Calculated properties

| Formula | Space group | System | Theory | Remark | Result | experiment |
|---|---|---|---|---|---|---|
| Au3Sn4 | C2/m | - | PBEsol | - | average DOS within approximately ±0.2 eV of the Fermi level 0.377 states/eV per atom; isotropic shear modulus μ (Hill approximation) 15.97 GPa; Hill Young's modulus EH 45.05 GPa; VRH Poisson's ratio 0.410; aggregate compressional wave velocity VP 3.128 km s⁻¹; S-wave velocity of the polycrystalline material 1.219 km s⁻¹ | - |
| Zn₂V₂C | R3̄m | - | rMS-RPBEl | - | average DOS within approximately ±0.2 eV of the Fermi level 0.567 states/eV per atom | - |
| In2NSb | Pmc21 | - | r²SCAN-L | - | volume 24.1 Å3/atom | - |
| PdPt2Sb2 | R-3m | +1% uniaxial strain along [1-100] | r²SCAN+SOC | - | average DOS within approximately ±0.2 eV of the Fermi level 0.366 states/eV per atom | - |
| Mg2GeO4 | Fd-3m | +1% biaxial strain in the (001) plane | HSE06+BSE | - | index of refraction n at a wavelength of 589 nm accounting for electron-hole attraction 1.848 | unstrained Mg2GeO4 (Fd-3m): refractive index 1.769 (powder, at 589 nm, grain immersion in white light) |
| Sc₂GeSb₂Te₇ | P3̄m1 | -1% biaxial strain parallel to (0001) | SCAN+rVV10 | - | volume 30.4 Å3/atom | - |
| A15 PtV₃ | Pm3̄n | +1.5% strain along the [110] axis, no transverse cell relaxation | HISS | - | theoretical electronic band gap 0.00 eV | unstrained PtV3 (A15, Pm-3n): band gap 0 eV (a metal, no gap) |
| Ba2SrSnO | P4/mmm | - | HSE06 | - | lowest ω_opt(Γ) (< 0 if imaginary) 55.16 cm-1 | - |
| CdCl₂ | R3̄m | - | rVV10 | - | theoretical electronic band gap 3.10 eV | CdCl2 (phase not stated): band gap 6.7 eV (35 K, approximate, onset of interband transition above exciton peak, reflectance) |
| ZnPtBa | P6₃/mmc | - | vdW-DF-cx | doubtful: it includes the strain energy of another functional's geometry | formation energy -0.64 eV atom⁻¹ | - |
| InClBr₂ | Cm | - | HSE06+D3 | - | lattice parameter along the a axis 6.637 Å; length of lattice vector b 11.67 Å; lattice constant c 6.750 Å; volumetric mass density 4.151 g/cm³; average nearest-neighbour interatomic distance 2.610 Å; lattice parameter β (conventional cell) 108.4 deg | - |
| Ta₂TiSb | Ama2 | - | HSE06 | doubtful: the average over energy may be far from the value at the Fermi level itself, and can even change the other way | average DOS within approximately ±0.2 eV of the Fermi level 0.772 states/eV per atom | - |
| AlZr₂Sc | P4/mmm | - | HSE12 | - | average DOS within approximately ±0.2 eV of the Fermi level 0.832 states/eV per atom; isotropic shear modulus μ (Hill approximation) 40.67 GPa; Hill Young's modulus EH 106.0 GPa; c11 136.7 GPa; c12 76.16 GPa; c13 63.02 GPa | - |
| Rb2KIrO6 | Fm-3m | - | evGW0@PBEsol | - | strong-absorption onset (α = 10 μm⁻¹) 3.013 eV; R(589 nm) 20.06 %; n(589 nm) 2.622; optical constant k at λ = 589 nm 0.001; n(193 nm) 1.351; optical constant k at λ = 193 nm 0.000 | - |
| CMn2 | P-3m1 | - | mBEEF | - | net spin moment 1.76 μB per atom | - |
| BaCaLa2Ir | P4/mmm | - | optB88-vdW | - | lowest ω_opt(Γ) (< 0 if imaginary) 42.56 cm-1 | - |